Computed values

crystal & symmetry & experiment & theory & result \\
\hline
NiAlSn & F-43m & - & r2SCAN & unscreened plasma energy of free electrons 7.20 eV; lowest plasmon 15.53 eV; sunlight absorbed by an opaque piece 37 %; daylight through a 10 nm film 35 %; mean interband ε2 from 800 to 2500 nm 4.9 \\
YRuRhP2 & I-4m2 & - & r2SCAN & field gradient Vzz (Y) -2.74 ×10²¹ V/m²; field gradient's asymmetry (Y) 0.00; field gradient Vzz (Ru) -1.37 ×10²¹ V/m²; field gradient's asymmetry (Ru) 0.00; quadrupole coupling size (Ru) 15.2 MHz; highest NQR line (Ru) 4.56 MHz \\
BaGa2Sb2O7 & R32 & - & r2SCAN & field gradient Vzz (Ba) -4.02 ×10²¹ V/m²; field gradient's asymmetry (Ba) 0.00; quadrupole coupling size (Ba) 23.0 MHz; highest NQR line (Ba) 11.5 MHz; field gradient Vzz (Ga) -1.21 ×10²¹ V/m²; field gradient's asymmetry (Ga) 0.00 \\
SiO$_{2}$ & #179 & SiO2 (P3221): volume = 12.57 Å³/atom (diffraction) & r2SCAN & volume 18.0 Å³/atom \\
HgFe$_{2}$Cl$_{6}$ & #14 & - & r2SCAN+U+rVV10 & energy above hull 123 meV/atom; density 3.61 g/cm³; formation energy with spin-orbit coupling -0.942 eV/atom \\
AgBiSe$_{2}$ & #164 & - & r2SCAN+rVV10 & nearest neighbours (Ag–Se) 2.87 Å; nearest neighbours (Bi–Se) 2.96 Å \\
Mg$_{3}$MnPd$_{6}$ & #11 & - & r2SCAN & electrons per atom (filled shells, Mn 3d) 5.4; band centre from the Fermi level (filled shells, Mn 3d) -3.41 eV; electrons per atom (filled shells, Pd 4d) 9.6; band centre from the Fermi level (filled shells, Pd 4d) -2.99 eV \\
BaPtCm2O5 & P4/mbm & - & r2SCAN & distance to the next valence band of its spin 0.00 eV \\
Cu$_{4}$Ag$_{2}$Au$_{5}$ & #12 & - & r2SCAN & absorption of a small sphere in water (400 to 700 nm) 31 μm²/μm³; absorption of a small sphere in water (700 to 1350 nm) 1.2 μm²/μm³ \\
Tl$_{4}$BiCl$_{7}$ & #12 & - & r2SCAN+rVV10 & nearest neighbours (Bi–Cl) 2.68 Å; nearest neighbours (Tl–Cl) 2.79 Å \\
C$_{16}$H$_{20}$O$_{2}$P$_{2}$ & #14 & - & r2SCAN+rVV10 & hole mass (along b) 3.7 m_e; hole mass (along a) 3.8 m_e; hole mass (normal to the ab plane) 44 m_e \\
PdPtSn$_{2}$ & #11 & - & r2SCAN & states at the Fermi level 0.35 per eV per atom \\